{"formula": "Zn2Hg3CdS6", "sg": "Cm, no. 8", "case": "neutral antisite Cd on the Zn sublattice (site 1 of 2), 36-atom supercell", "xc": "LDA", "computed width of the largest electronic gap close to E_F [eV]": 0.383, "computed energy gap between occupied and unoccupied states [eV]": 0.383}
{"formula": "As2SSe2", "sg": "C2/m, no. 12", "case": "Si on the As site (6-fold site), on 1 of 12 sublattice sites", "xc": "r2SCAN+D4", "energy of substitution [eV]": -0.37}
{"formula": "CuCoSr2P2", "sg": "P-6m2, no. 187", "case": "(11-20) surface plane, d_slab = 5.9 Å", "xc": "HSE12s", "remark": "doubtful: it includes the strain energy of another functional's geometry", "surface energy [J/m²]": 0.61}
{"formula": "Ir5Ru", "sg": "P4/mmm, no. 123", "xc": "r2SCAN+SOC", "density of electronic states g(E) within roughly 0.2 eV on either side of the Fermi level [states/eV per atom]": 0.884}
{"formula": "MoCs2OF5", "sg": "I4mm, no. 107", "xc": "GGA-PBEsol", "volume per atom [Å³ per atom]": 20.7}
{"formula": "MoNb4HfN6", "sg": "R3, no. 146", "xc": "PET-OMat-S (machine-learned potential)", "formation energy [eV/atom]": -1.07}
{"formula": "Cu2MgSiS4", "sg": "Pmn21, no. 31", "case": "Re on the Cu site, on 1 of 8 sublattice sites", "xc": "optB86b-vdW", "remark": "doubtful: differences from other cells or methods may come from unequal k-meshes, smearings or other settings", "maximum site-projected spin moment [μ_B]": 1.111}
{"formula": "Bi2Ta3S6", "sg": "P63/mcm, no. 193", "xc": "GAM", "density of electronic states g(E) within roughly 0.4 eV on either side of the Fermi level [states/eV per atom]": 0.379}
{"formula": "AlNiRhMn", "sg": "F-43m, no. 216", "case": "(110) surface plane, d_slab = 8.3 Å", "xc": "r²SCAN", "net spin moment [Bohr magnetons per atom]": 1.14}
{"formula": "MoTi4N4", "sg": "I4/m, no. 87", "case": "(001) surface plane, d_slab = 8.4 Å", "xc": "r²SCAN", "⟨d_NN⟩ [Å]": 2.038, "slab thickness between the outermost nuclei [Å]": 6.481, "smallest interatomic separation [Å]": 1.997}
{"formula": "In3Sc10Sb3", "sg": "P-62m, no. 189", "case": "neutral Sb vacancy, relative to the pure elements, supercell of 32 atoms", "xc": "HSE", "remark": "doubtful: it includes the strain energy of another functional's geometry", "defect formation enthalpy ΔH_f [eV]": 4.08}
{"formula": "Zn2SeTe", "sg": "P3m1, no. 156", "case": "Sb on the Te site (site 3 of 4), on 1 of 12 sublattice sites", "xc": "HSE", "remark": "doubtful", "computed width of the largest electronic gap close to E_F [eV]": 0.974, "net spin magnetisation per cell [μ_B]": 0.000, "maximum site-projected spin moment [μ_B]": 0.000, "measured": "undoped ZnSe0.5Te0.5 (alloy, F-43m): band gap 2.3 eV"}
{"formula": "Ni2Pt2Fe", "sg": "R3m, no. 160", "xc": "GGA-PBEsol", "elastic modulus C13 [GPa]": 146.6, "elastic modulus C33 [GPa]": 401.9, "elastic modulus C44 [GPa]": 81.68, "maximum site-projected spin moment [μ_B]": 2.806, "Poisson's ratio ν_H in the Hill approximation": 0.311, "polycrystalline longitudinal sound velocity [km/s]": 5.093}
{"formula": "ScVO3", "sg": "R-3", "case": "(0001) surface, 9.3 Å film", "xc": "AM05", "E_vac − E_F [eV]": 4.47}
{"formula": "Hf2GeN", "sg": "P63/mmc, no. 194", "case": "O on the N site, on 1 of 8 sublattice sites", "xc": "r²SCAN", "energy of substitution [eV]": -0.57}
{"formula": "VCsCl6", "sg": "C2/m, no. 12", "case": "(010) surface plane, d_slab = 17.2 Å", "xc": "HSE", "electron affinity χ [eV]": 6.04}
{"formula": "InTeS2", "sg": "R-3m, no. 166", "case": "(10-10) surface plane, d_slab = 4.4 Å", "xc": "LDA", "E_vac − E_F [eV]": 5.25}
{"formula": "monoclinic WZnO4", "case": "As on the Zn site, on 1 of 4 sublattice sites", "xc": "r²SCAN", "a-axis lattice constant [Å]": 4.728, "b-axis lattice constant [Å]": 5.707, "unit-cell edge length c [Å]": 5.050, "average nearest-neighbor distance at the 6-coordinate dopant site [Å]": 2.205, "change in average atomic volume [%]": 3.580}
{"formula": "stannite-type SnHgCu2S4", "xc": "HSE", "computed width of the largest electronic gap close to E_F [eV]": 0.813, "computed energy gap between occupied and unoccupied states [eV]": 0.813, "measured": "band gap 0.83 eV (powder, UV/Vis/NIR diffuse reflectance)"}
{"formula": "Ga3AlPAs3", "sg": "Pc", "case": "Sn substituting for Al, 1 in 4", "xc": "GGA-PBEsol", "energy of substitution [eV]": 1.08}
{"formula": "Al2Ga3As3Sb2", "sg": "Cm, no. 8", "case": "(010) surface plane, d_slab = 8.3 Å", "xc": "r²SCAN", "surface energy [J/m²]": 0.65}
{"formula": "half-Heusler BiPtCe", "case": "Co on the Pt site, on 1 of 8 sublattice sites", "xc": "GGA-PBEsol", "density of electronic states g(E) within roughly 0.4 eV on either side of the Fermi level [states/eV per atom]": 2.434, "spin polarization ratio near the Fermi energy [%]": 66.67, "net spin magnetisation per cell [μ_B]": 6.686, "maximum site-projected spin moment [μ_B]": 0.747}
{"formula": "UBi2O6", "sg": "P-3m1", "case": "(10-10) surface, 10.0 Å film", "xc": "CHGNet 0.3.0 (machine-learned potential)", "surface energy [J/m²]": 0.56}
{"formula": "Pd2Pt8Rh", "sg": "C2/m, no. 12", "case": "(001) surface plane, d_slab = 11.9 Å", "xc": "r²SCAN", "surface energy [J/m²]": 1.99}
{"formula": "Al2Ru3TaTi4", "sg": "P4mm, no. 99", "case": "(110) surface plane, d_slab = 8.5 Å", "xc": "HSE", "computed band gap [eV]": 0.00}
{"formula": "Sn3Ge4C", "sg": "P3m1", "case": "(11-20) surface, 4.0 Å film", "xc": "r²SCAN", "⟨d_NN⟩ [Å]": 2.318, "slab thickness between the outermost nuclei [Å]": 3.973, "smallest interatomic separation [Å]": 1.855}
{"formula": "CdNiF6", "sg": "R-3, no. 148", "case": "neutral antisite Cd on the Ni sublattice, 32-atom supercell", "xc": "HSE", "computed width of the largest electronic gap close to E_F [eV]": 1.794, "computed energy gap between occupied and unoccupied states [eV]": 1.703, "net spin magnetisation per cell [μ_B]": 2, "maximum site-projected spin moment [μ_B]": 0.313}
{"formula": "Co3Rh3MoTa", "sg": "P-6m2, no. 187", "case": "neutral H at an interstitial site, 24-atom supercell", "xc": "HSE12", "remark": "doubtful: the result may have an error that comes from the set-up or the analysis", "density of electronic states g(E) within roughly 0.4 eV on either side of the Fermi level [states/eV per atom]": 0.266}
{"formula": "Ir2S3", "sg": "Pbcn", "xc": "mBEEF", "remark": "doubtful: it includes the strain energy of another functional's geometry", "formation energy [eV/atom]": -0.29, "measured": "formation enthalpy -234 kJ/mol, or -0.485 eV/atom"}
{"formula": "LaOH", "sg": "F-43m, no. 216", "case": "P on the O site, on 1 of 8 sublattice sites", "xc": "MVS", "net spin magnetisation per cell [μ_B]": 0.999, "maximum site-projected spin moment [μ_B]": 0.294}
{"formula": "Ba6PN2", "sg": "P-1", "case": "neutral Ba vacancy (next to 3 N), 36-atom cell", "xc": "HSE12s", "density of electronic states g(E) within roughly 0.4 eV on either side of the Fermi level [states/eV per atom]": 0.369}
{"formula": "Cu5Ag", "sg": "Amm2, no. 38", "xc": "EAM (force field)", "remark": "without LO-TO splitting", "highest phonon wavenumber at q = 0 (without LO–TO splitting) [cm-1]": 239}